Formula  Space group  Case  Functional  Remark  Result  measured
MnNaRb₂F₆  -  (100)-oriented film, approximately 12 Å thick  r2SCAN meta-GGA  -  maximum local spin moment 3.431 Bohr magnetons  -
Cu₃Ba₂Se₂O₂  I4/mmm  (100) slab, 4.0 Å thick film  HSE06 hybrid DFT  -  electron work function 4.9 eV  -
V₃KRb₂Cl₁₈  Imm2  -  HSE06 hybrid DFT  doubtful: it includes the strain energy of another functional's geometry  ΔE_mix vs. F-43m KVCl₆ and F-43m RbVCl₆ 0.198 meV per atom  -
SnNi₂La₂  P4/mbm  (100) slab, 11.2 Å thick film  HSE06 hybrid DFT  doubtful  electron work function 2.3 eV  -
epsilon-Fe₃Ge  -  -  HSE06 hybrid DFT  doubtful: the cells may be in different spin or electronic states, so their differences needn't come from the stated change  near-Fermi-level density of states (DOS, window half-width ≈ 0.4 eV) 0.337 states/eV per atom; degree of spin polarisation around E_F -33.60 %; maximum local spin moment 3.105 Bohr magnetons  ordered moment = 2 μB (hexagonal kagome, Mn3Sn type, for Fe)
AlPTe2Se2  P1  -  DFT-LDA  doubtful: it relaxed to a cell whose proportions differ from the given one's by over 8%  effective mass of electrons 0.54 m0  -
LaFeRuGe2  I-4m2  neutral Ge vacancy, 25-atom cell  DFT (PBEsol)  doubtful  near-Fermi-level density of states (DOS, window half-width ≈ 0.4 eV) 0.777 states/eV per atom; degree of spin polarisation around E_F -10.15 %; total spin moment per cell 2.223 Bohr magnetons; maximum local spin moment 1.747 Bohr magnetons  -
BiCuSF₂  Cmcm  (110) slab, 7.3 Å thick film  HISS+SOC  -  electron affinity 3.4 eV  -
RhIr₂Mg₆  -  (0001)-oriented film, film thickness ~8 Å, plane indexed on the ordered lattice, Ag replacing the outermost Mg atoms  HISS  -  near-Fermi-level density of states (DOS, window half-width ≈ 0.2 eV) 0.427 states/eV per atom  -
SrCd2Ge2  I4/mmm  Al substituting for Ge, 1 in 10  HSE06 hybrid DFT  -  substitutional energy -0.1 eV  -
In₂ZrSc₉  P4/mmm  Hf-on-Sc substitution (Hf_Sc) (site 1 of 4), 1-in-18 replacement  HSE06 hybrid DFT  -  substitutional energy 0.0 eV  -
SnMoTi  I4/mmm  (110) slab, 4.4 Å thick film  HSE06 hybrid DFT  -  computed band gap 0.0 eV  -